Computed values

LaFeCoSi₂ [I4̄m2, no. 119]; r2SCAN; largest atomic moment: 1.42 μB; magnetisation: 0.00 T; size of the spin polarisation at Fermi level: 0.0 %
CsMnBr₂Cl₃ [Imma, no. 74]; r²SCAN+rVV10; largest atomic moment: 4.37 μB; magnetisation: 0.00 T; lead of parallel spins over the best other order: -36 meV per magnetic atom
GdNbIr2Sb2 [I-42d]; r2SCAN; largest atomic moment: 7.04 μB; magnetisation: 0.00 T; lead of parallel spins over the best other order: -4 meV per magnetic atom
UAu₂ [P6/mmm, no. 191]; r2SCAN; largest atomic moment: 2.39 μB; magnetisation: 0.00 T; size of the spin polarisation at Fermi level: 0.0 %; lead of parallel spins over the best other order: -66 meV per magnetic atom; vs observed: ordered moment 1 μB (for U, 2 K, magnetometry and neutron diffraction)
NaEu2Cl6 [P-3]; r2SCAN; largest atomic moment: 6.48 μB; magnetisation: 0.71 T; size of the spin polarisation at Fermi level: 100 %; lead of parallel spins over the best other order: 2 meV per magnetic atom
TlMoF8 [I-4m2]; r²SCAN+U (remark: the magnetic order is undecided); largest atomic moment: 0.59 μB; magnetisation: 0.09 T; lead of parallel spins over the best other order: -0.3 meV per magnetic atom
vanadium dioxide(M1); r²SCAN+U; largest atomic moment: 0.78 μB; magnetisation: 0.00 T; lead of parallel spins over the best other order: -4 meV per magnetic atom
D022-Mn₃Ga [I4/mmm, no. 139]; PBE; largest atomic moment: 2.78 μB; magnetisation: 0.40 T; size of the spin polarisation at Fermi level: 54 %; lead of parallel spins over the best other order: -116 meV per magnetic atom; vs observed: ordered moment 2 μB (powder, for Mn, neutron diffraction), saturation magnetisation 0.23 T (D0_22, 298 K)